DFT results

* SnGe(101̄0) surface in P6₃mc, hydrogen-terminated film, 11.2 Å thick: PBEsol EA 3.93 eV
* diamond cubic Si in Fd-3m, (110) surface, 7.7 Å film, hydrogen-capped: PBEsol EA 3.63 eV
* W₂Te₃S in Cm, 2D slab, thickness of 2 layers: r2SCAN (remark: doubtful) EA 3.79 eV
* Zn5S3Se2 in R3m, (11-20) surface, 7.6 Å film: PBE EA 3.41 eV
* α-GeSe, 2D slab, 1-layer-thick film: PBE EA 3.39 eV [experimental value: GeSe (Pnma): electron affinity 4.27 eV (ionisation energy less the band gap)]
* In2Al2N3P in Cm, (010) surface, 7.0 Å film: PBEsol EA 4.41 eV
* B₂PN, 2D slab: r2SCAN EA 2.93 eV
* ZnCdO₂(112̄0) surface in R3m, film thickness 5.1 Å: PBE+D3(BJ) EA 4.64 eV
* Bi₂Te₂S in R3̄m, 2D slab, 1-layer-thick film: PBE0@PBE EA 3.99 eV
* CdCs₄AsP(112̄0) surface in R3m, film thickness 9.3 Å: r2SCAN EA 1.84 eV
* BaHfS3 in P3m1, (11-20) surface, 4.4 Å film: PBEsol EA 2.64 eV
* chalcopyrite CuGaSe2 in I-42d, (110) surface, 10.0 Å film: PBE+U EA 4.29 eV [experimental value: CuGaSe2 (I-42d): electron affinity 4 eV]